DFT-HSE06 gives hexagonal CoMoN2 (space group P63/mmc) (using the CdMoN2 cell parameters) a largest spin moment on one atom of 2.683 μB.
DFT-r2SCAN predicts that monoclinic Ti2Pd3 (space group C2/m) has a volume of 15.2 Å³/atom. In the lab, Ti2Pd3 (Cmcm) shows a volume of 15.33 Å³/atom (diffraction).